| compound | symmetry | case | method | remark | result | experimental value |
|---|---|---|---|---|---|---|
| scandium cadmium indium oxide (ScCdInO4) | R3m | -1% isotropic strain within the (11-20) plane | DFT (PBEsol) | doubtful | harmonic mean of the directional hole effective masses 1.570 m0 | - |
| PbO | - | sheet, +6% uniaxial strain in its plane, at right angles to a shortest lattice vector, other dimensions held | DFT (PBEsol) | - | CBM depth below vacuum 2.25 eV | - |
| MoSSe | Cm | 0.5 GPa | GFN1-xTB (tight binding) | doubtful: it relaxed to a cell whose proportions differ from the given one's by over 8% | computed bandgap 0.83 eV | MoSSe (P3m1): optical gap = 1.78 eV (film, 1 layer, 0 K, photoluminescence of the neutral exciton) |
| indium aluminum gallium oxide (In2AlGaO6) | Cm | +0.75% isotropic strain within the (001) plane | MACE-MPA-0 (machine-learned potential) | - | ΔE vs. the undeformed cell 1.141 meV per atom; average in-plane normal stress (+ tensile, − compressive) 1.923 GPa | - |
| Hg2SeTe | P4/mmm | - | PW91 | - | computed bandgap 0.00 eV | - |
| CdZn2O3 | Imm2 | - | DFT (PBE) | - | density ρ 5.852 g/cc; average nearest-neighbour interatomic distance 2.036 Å; a-axis lattice constant 3.366 Å; b lattice parameter 10.20 Å; c-axis lattice parameter 4.816 Å; avg. NN distance at the Cd site (4 neighbors) 2.227 Å | - |
| ordered MoSe0.5Te1.5 | P3m1 | - | PBE+D3(BJ) | - | m_e* 0.47 m0 | - |
| K4ZnAsP | R3m | - | DFT (PBE) | - | m_e* 0.27 m0 | - |
| niobium silicide (NbSi2) | I4/mmm | at the lattice parameters of WSi2 | optB88-vdW | - | computed bandgap 0.00 eV | unstrained NbSi2 (P6222): band gap = 0 eV (a metal, no gap) |
| Ta4WN4Cl4 | P3m1 | at 6 GPa | vdW-DF-cx | - | electronic density of states near the Fermi level (within about 0.4 eV) 0.466 states/eV per atom | - |
| GaBNSb | R3m | - | DFT (PBEsol) | - | a-axis lattice constant 3.465 Å; c-axis lattice parameter 17.33 Å; density ρ 5.978 g/cc; average nearest-neighbour interatomic distance 1.849 Å; minimum distance from N to its nearest neighbors 1.541 Å; longest N bond length in the first coordination shell 1.541 Å | - |
| Mg-Nd-Cu compound MgNd2Cu2 | P4/mbm | -2.4% isotropic strain within the (001) plane | DFT (PBEsol) | - | spin polarization near E_F 81.54 %; maximum site-projected spin moment 3.177 μ_B; average in-plane normal stress (+ tensile, − compressive) -0.972 GPa | - |
| orthorhombic YAlO3 | - | - | DFT (PBEsol) | - | a-axis lattice constant 5.328 Å; b lattice parameter 7.364 Å; c-axis lattice parameter 5.163 Å; density ρ 5.374 g/cc; average nearest-neighbour interatomic distance 1.970 Å; minimum distance from Y to its nearest neighbors 2.240 Å | a = 3.68 Å (perovskite, pseudocubic one-formula cell, on the paper's own axes), density = 5.35 g/cm³ (orthorhombic, single crystal, undoped) |
| CsS2O6 | R-3m | - | r²SCAN+D4 | - | lowest zone-center optical phonon frequency (negative if imaginary) -513.9 cm⁻¹ | - |
| ordered Mg0.5Cd0.5Te | R-3m | - | PET-MAD-S 1.6 (machine-learned potential) | - | mean atomic volume 27.4 Å³/atom | - |
| silver copper antimonide (AgCu5Sb2) | Amm2 | - | DFT (PBE) | - | density ρ 8.540 g/cc; average nearest-neighbour interatomic distance 2.615 Å; a-axis lattice constant 4.207 Å; b lattice parameter 5.718 Å; c-axis lattice parameter 10.82 Å; avg. NN distance at the Sb site (12 neighbors) 2.924 Å | - |